At the DFT (LDA) level, ordered PbS0.8Se0.2 in I4/mmm (pressure: 6 GPa) shows a cell volume per atom of 23.6 Å^3/atom.
At the DFT (LDA) level, Ge2SiC in P3m1 (biaxially strained by +3% in the (0001) plane) shows a ΔE vs. the undeformed cell of 17.08 meV atom⁻¹ and an average in-plane stress (tensile positive) of 5.949 GPa.
According to SCAN, magnesium germanium diarsenide (MgGeAs2) in P3m1 has a computed band-gap energy of 0.00 eV.
At the PET-OMAD-S+D3(BJ) (machine-learned potential) level, ordered MoSe1.5Te0.5 in P3m1 (biaxially strained by -2% in the (0001) plane) (remark: without LO-TO splitting) shows a maximum zone-center phonon frequency (no LO-TO splitting) of 357 1/cm.
According to DFT-PBEsol, B5AlN5P in P3m1 has a cell volume per atom of 7.5 Å^3/atom.
According to DFT-PBEsol, zinc-blende Si0.5Ge0.5 (biaxially strained by -0.75% in the (001) plane) (remark: without LO-TO splitting) has a maximum zone-center phonon frequency (no LO-TO splitting) of 412 1/cm. In experiments on Si0.5Ge0.5 (diamond-type random alloy, Fd-3m), the highest zone-centre phonon is 490 cm⁻¹ (film, 300 K, Raman scattering).
At the DFT (LDA) level, LaIn3 in Pm-3m (on the lattice of LuIn3) shows a ⟨dNN⟩ of 3.159 Å and an average distance from the La site to its 12 nearest neighbors of 3.159 Å.
At the Tersoff (force field) level, B3 zinc monoxide (biaxially strained by +1% in the (111) plane) (remark: without LO-TO splitting) shows a maximum zone-center phonon frequency (no LO-TO splitting) of 654 1/cm. In experiments on ZnO (P63mc), the highest zone-centre phonon is 552 cm⁻¹ (the silent B1 mode, at 10 K, by inelastic neutron scattering, on a single crystal).